Simulation summary

DFT-PBE gives PbSi3C2Ge2 [P3m1] a density of states N(E) averaged over approximately EF ± 0.2 eV of 0.119 states/eV per atom.

DFT-PBEsol predicts that WTi [Cmmm] ((001)-plane biaxial strain: -3%) has a density of states N(E) averaged over approximately EF ± 0.2 eV of 1.412 states/eV per atom, a ⟨vF⟩ of 4.046 10⁵ m/s, a strain energy of 29.37 meV per atom and an average in-plane stress (tensile positive) of -10.74 GPa.

DFT-PBE gives Pb4Pt [P4/nbm] (remark: doubtful: the k-mesh, or the interpolation on it, may be too coarse) a density of states N(E) averaged over approximately EF ± 0.2 eV of 0.501 states/eV per atom.

DFT-PBEsol predicts that a sheet of VS2 (on the lattice of WS2) has a density of states N(E) averaged over approximately EF ± 0.2 eV of 0.531 states/eV per atom, a DOS spin polarization near EF of -14.89 % and a maximum local spin moment of 0.706 Bohr magnetons.

DFT-PBE predicts that Al3Zn2Ni5 [P4/mmm] has a density of states N(E) averaged over approximately EF ± 0.2 eV of 0.509 states/eV per atom.

DFT-r2SCAN predicts that Ag3Pt [Pnnm] has a density of states N(E) averaged over approximately EF ± 0.2 eV of 0.331 states/eV per atom.

LAK predicts that Zr6BSn2 [P-62m] (remark: doubtful) has a density of states N(E) averaged over approximately EF ± 0.2 eV of 0.485 states/eV per atom.

r2SCAN+rVV10 gives AsVS2Se2 [P3m1] a density of states N(E) averaged over approximately EF ± 0.2 eV of 0.251 states/eV per atom, a DOS spin polarization near EF of -15.07 % and a maximum local spin moment of 0.916 Bohr magnetons.

DFT-PBEsol gives LaLuNi2O6 [Imm2] (spins ferromagnetic) a density of states N(E) averaged over approximately EF ± 0.2 eV of 0.372 states/eV per atom, a DOS spin polarization near EF of -15.84 % and a maximum local spin moment of 0.222 Bohr magnetons.

DFT (LDA) predicts that B2 HfCo [Pm-3m] has a density of states N(E) averaged over approximately EF ± 0.2 eV of 1.043 states/eV per atom and a maximum local spin moment of 0.000 Bohr magnetons.

SCAN predicts that Fe2AlB2 [Cmmm] has a density of states N(E) averaged over approximately EF ± 0.2 eV of 0.189 states/eV per atom, a DOS spin polarization near EF of 27.07 % and a maximum local spin moment of 1.547 Bohr magnetons. In experiments on it, the ordered moment is 1.4 μB (orthorhombic AlFe2B2 type, for Fe, neutron powder diffraction).

WC gives ZrPtSi4 [Amm2] (at 12 GPa) a density of states N(E) averaged over approximately EF ± 0.2 eV of 0.441 states/eV per atom.

DFT-PBEsol predicts that Cu6RhIr [P-6m2] ((0001)-plane biaxial strain: +2.4%, cell clamped out of plane) has a density of states N(E) averaged over approximately EF ± 0.2 eV of 0.939 states/eV per atom and an average in-plane stress (tensile positive) of 9.673 GPa.

LAK predicts that NbVC2 [R-3m] has a density of states N(E) averaged over approximately EF ± 0.2 eV of 0.485 states/eV per atom.

DFT-r2SCAN gives HfZrN2 [P4/mmm] (+1.6% biaxial strain in the (001) plane) a density of states N(E) averaged over approximately EF ± 0.2 eV of 0.313 states/eV per atom, a ⟨vF⟩ of 10.06 10⁵ m/s, a strain energy of 10.66 meV per atom and an average in-plane stress (tensile positive) of 9.077 GPa.

DFT (LDA) gives CuCa2SbO4 [P4/mmm] (under 20 GPa pressure) a density of states N(E) averaged over approximately EF ± 0.2 eV of 0.164 states/eV per atom.